Simulation summary

[DFT (PBEsol)] InCaGe (P-62m, No. 189): volume = 23.9 Å³/atom
[PET-OMat-S (machine-learned potential)] Li2AgAuPd2O4 (Pmm2), -1% biaxial strain in the (100) plane: volume = 12.7 Å³/atom
[DFT (PBE)] ordered Mg0.5Zn0.5O (P-4m2, No. 115): volume = 12.3 Å³/atom
[DFT (r2SCAN)] Cu (Fm-3m): volume = 11.5 Å³/atom [observed: volume 11.58 Å³/atom (diffraction)]
[DFT (PBE)] ditantalum pentoxide (Pmmn, No. 59), at 12 GPa: volume = 13.5 Å³/atom [observed: Ta2O5 (Pmmm) at ambient pressure: volume 12.73 Å³/atom (diffraction)]
[PBE+D3(BJ)] SnHfS4 (P-3m1, No. 164), -0.5% uniaxial strain along [11-20]: volume = 22.1 Å³/atom
[PET-OMat-S (machine-learned potential)] NbHfPb2S6 (Pmm2, No. 25): volume = 25.6 Å³/atom
[PET-MAD-S 1.6 (machine-learned potential)] gold sesquioxide (Fdd2, No. 43): volume = 13.2 Å³/atom [observed: volume 12.95 Å³/atom (diffraction)]
[revPBE] Ti2SnPbO6 (P4/mmm, No. 123): volume = 12.6 Å³/atom
[DFT (PBE)] MgTl3 (P6_3/mmc, No. 194), -3% uniaxial strain along [11-20]: volume = 29.2 Å³/atom
[DFT (PBEsol)] Ni9Fe2Mn (P4/mmm, No. 123), +0.75% biaxial strain in the (001) plane: volume = 10.8 Å³/atom
[DFT (PBEsol)] Li2AuSb (F-43m), +1.6% uniaxial strain along [111]: volume = 17.4 Å³/atom [observed: unstrained Li2AuSb (F-43m): volume 16.71 Å³/atom (diffraction)]
[DFT (r2SCAN)] In2GaAlO6 (P-6m2), +1% biaxial strain in the (0001) plane: volume = 11.3 Å³/atom
[PW91] rhombohedral elemental bismuth, at 4.5 GPa: volume = 33.3 Å³/atom [observed: Bi (R-3m) at ambient pressure: volume 34.99 Å³/atom (4 K, diffraction)]
[MACE-MPA-0 (machine-learned potential)] titanium(IV) oxide-II: volume = 10.6 Å³/atom [observed: TiO2 (P42/mnm): volume 10.41 Å³/atom (diffraction)]
[PET-OMat-S (machine-learned potential)] ordered CoNiSi0.5Ge0.5 (P-6m2, No. 187): volume = 11.3 Å³/atom
[CHGNet 0.3.0 (machine-learned potential)] vacancy-ordered double perovskite cesium hexachloroplatinate(IV) (Fm-3m, No. 225): volume = 31.7 Å³/atom [observed: volume 29.41 Å³/atom (diffraction)]
[PBE+U] Cr2Tl2As2O7 (P1, No. 1): volume = 20.5 Å³/atom
[GFN1-xTB (tight binding)] RuNi3Si8 (Cmmm): volume = 15.2 Å³/atom
[DFT (PBEsol)] Nb2SrC2 (P2/m, No. 10), +1% biaxial strain in the (010) plane: volume = 17.2 Å³/atom
[MACE-MPA-0 (machine-learned potential)] WTa2Ge6 (C222, No. 21), -1.5% uniaxial strain along [100]: volume = 15.7 Å³/atom
[DFT (PBEsol)] SnTiBa2O6 (Pmm2, No. 25): volume = 13.4 Å³/atom
[PET-MAD-S 1.6 (machine-learned potential)] ordered Sn0.5Si2.5Ge2C (Cm, No. 8), +1.6% uniaxial strain along [100]: volume = 18.2 Å³/atom
[DFT (PBEsol)] Al7P3As2Sb2 (R3m, No. 160), -3% biaxial strain in the (0001) plane: volume = 22.5 Å³/atom